First-principles data

## TaMoS2Se2 (space group P3m1), As substituting for S (next to 3 Ta), 1 in 8
rev-vdW-DF2 results
DOS within ~0.4 eV of EF: 0.379 states/eV per atom

## TiMoN2(11-20) (space group P-6m2, #187), 4.3 Å thick layer
SevenNet-l3i5 (machine-learned potential) results
surface energy: 2.2 J m⁻²

## ZrSnTe(100) (space group P4/nmm, #129), 10.3 Å thick layer
DFT (PBEsol) results
WF: 4.3 eV

## layered hexagonal AlN(0001), 8.4 Å thick layer
HSE06@PBE results
theoretical minimum vertical band gap: 4.767 eV
experimental value: AlN (F-43m): smallest direct gap = 5.93 eV (film, spectroscopic ellipsometry)

## ordered Ga0.5Al0.5N (space group Pmc21, #26), substitutional Mg impurity at the Al site, 1/8 substitution
DFT (PBE) results
substitution energy E_sub: 3.1 eV

## ordered BiSI0.25Cl0.75 (space group Pm, #6)
HSE06@PBE results
theoretical band gap: 2.4 eV

## LaIrIn5 (space group P4/mmm, #123)
DFT (PBE) results
DOS within ~0.4 eV of EF: 0.393 states/eV per atom

## Ta2WCN2 (space group Amm2, #38)
DFT (PBEsol) results
remark: without LO-TO splitting
highest Γ-point phonon frequency: 677 cm^-1